Computed values

lithium barium arsenide (Li₄BaAs₂) (space group R-3m, rhombohedral)
functional: DFT-r2SCAN
calculated largest gap near E_F: 1.018 eV
calculated HOMO-LUMO gap: 1.018 eV

Li₉NS₃ (space group Pm-3m, cubic), neutral He interstitial defect, 52 atoms per supercell
functional: B1WC
calculated largest gap near E_F: 3.429 eV
calculated HOMO-LUMO gap: 3.429 eV

CuBiW2O8 (space group P1)
functional: DFT-PBEsol
calculated largest gap near E_F: 1.235 eV
calculated HOMO-LUMO gap: 1.235 eV
measured: band gap = 1.97 eV (powder, band-edge photoluminescence)

Cs₅AuO₂Se (space group P4/mmm, tetragonal)
functional: DFT-HSE06
calculated largest gap near E_F: 2.233 eV
calculated HOMO-LUMO gap: 2.233 eV

Ba2LaTaO6 (space group R-3), Mg substituting for Ba, 25% Mg
functional: TASK
calculated largest gap near E_F: 4.853 eV
calculated HOMO-LUMO gap: 4.853 eV

molybdenum(IV) telluride (MoTe₂), isolated sheet
functional: DFT-HSE06
calculated largest gap near E_F: 1.645 eV
calculated HOMO-LUMO gap: 1.645 eV

barium digermanide (BaGe₂) (space group Pnma, orthorhombic)
functional: revM11
calculated largest gap near E_F: 5.064 eV
calculated HOMO-LUMO gap: 5.064 eV
measured: band gap = 1.0 eV (orthorhombic)

Ca4Y7PbO16 (space group C2/m), far pair
functional: r2SCAN+rVV10
calculated largest gap near E_F: 1.833 eV
calculated HOMO-LUMO gap: 1.833 eV

wurtz-stannite CZSiS, Te substituting for Zn, 1 of 4 replaced
functional: DFT-HSE06
calculated largest gap near E_F: 1.777 eV
calculated HOMO-LUMO gap: 1.777 eV
measured: undoped Cu2ZnSiS4 (orthorhombic, wurtzite-derived, Pmn21): band gap = 3.25 eV

CdCN2 (space group R-3m), Ge substituting for N, 12.5% Ge
functional: DFT (LDA)
calculated largest gap near E_F: 0.662 eV
calculated HOMO-LUMO gap: 0.000 eV

AgHS (space group Ama2, orthorhombic), P substituting for S, 1 of 8 replaced
functional: r2SCAN+D3(BJ)-ATM
calculated largest gap near E_F: 1.057 eV
calculated HOMO-LUMO gap: 0.000 eV

rhombohedral diantimony tritelluride (space group R-3m, rhombohedral)
functional: r2SCANh
calculated largest gap near E_F: 0.554 eV
calculated HOMO-LUMO gap: 0.554 eV
measured: band gap = 0.3 eV (tetradymite, 298 K)

BaSn₂F₅I (space group Pmma, orthorhombic)
functional: WC
calculated largest gap near E_F: 2.249 eV
calculated HOMO-LUMO gap: 2.249 eV

lithium osmium hydride (Li₄OsH₆) (space group R-3c, rhombohedral)
functional: optB88-vdW
calculated largest gap near E_F: 2.776 eV
calculated HOMO-LUMO gap: 2.776 eV

Mg₂Cd₂SeTe₃ (space group R3m, rhombohedral)
functional: HSE03
calculated largest gap near E_F: 1.754 eV
calculated HOMO-LUMO gap: 1.754 eV

α-nickel(II) molybdate, Be substituting for Ni (site 1 of 2), 1 of 4 replaced
functional: r2SCAN+rVV10
calculated largest gap near E_F: 2.283 eV
calculated HOMO-LUMO gap: 2.283 eV
measured: undoped NiMoO4 (C2/m): optical gap = 2.81 eV (powder, UV-Vis diffuse reflectance)